DFT results

ZrCo<sub>2</sub>SiGe (space group Cmme, no. 67), 2:2 superlattice; MACE-MPA-0 (machine-learned potential); volume: 14.1 Å³/atom
AuPdV (space group Pmmm, no. 47), 1:1 superlattice; DFT-PBEsol; mean distance from Au to its 12 nearest neighbours: 2.754 Å
ceria (ceric oxide) (space group Fm-3m, no. 225); TM; theoretical band gap: 1.96 eV [experiment: band gap 3.25 eV (fluorite, powder, diffuse reflectance)]
CrAs2 (space group P63/mmc); DFT (r2SCAN); volume: 17.2 Å³/atom
TaHfCrC<sub>3</sub> (space group Imm2, no. 44); optPBE-vdW (remark: doubtful: it includes the strain energy of another functional's geometry); formation energy: -0.49 eV/atom
Cr<sub>2</sub>ZrSe (space group Cmcm, no. 63); DFT (r2SCAN) (remark: not the ground state; doubtful); formation energy: -0.01 eV/atom
Ca<sub>2</sub>SiGeO<sub>6</sub> (space group Fm-3m, no. 225), 1:1 superlattice; DFT (LDA); hole mass (harmonic mean over directions): 0.876 m_e
MoCoTa (space group Imma, no. 74), 1:1 superlattice; DFT-PBEsol; density of states within about 0.4 eV of the Fermi level: 1.168 states/eV per atom
GaInPt<sub>2</sub>Si<sub>2</sub> (space group P-4m2, no. 115), 1:1 superlattice; DFT-PBEsol; formation energy: -0.53 eV/atom
1T-platinum(IV) selenide (space group P-3m1, no. 164); rev-vdW-DF2; formation energy: -0.38 eV/atom
ZnMgS<sub>2</sub> (space group P3m1, no. 156), 2:2 superlattice; HISS; bulk modulus: 70 GPa
Al<sub>2</sub>Ni<sub>4</sub>Ru<sub>2</sub>C (space group P4/mmm, no. 123); SCAN+rVV10; formation energy: -0.32 eV/atom
RuFeV<sub>2</sub> (space group P4/mmm, no. 123), 1:1 superlattice; PET-OMat-S (machine-learned potential); volume: 12.9 Å³/atom
HgGeBiSb (space group I212121), 1 + 1 superlattice; SevenNet-l3i5 (machine-learned potential); volume: 34.7 Å³/atom
Co<sub>2</sub>Ir<sub>2</sub>SiGe (space group P4mm, no. 99), 1:1 superlattice; DFT (r2SCAN); volume: 12.9 Å³/atom
GaSe, sheet, two layers, turned 180°, Se over a deeper Se; r2SCAN+D4; ionization potential: 5.66 eV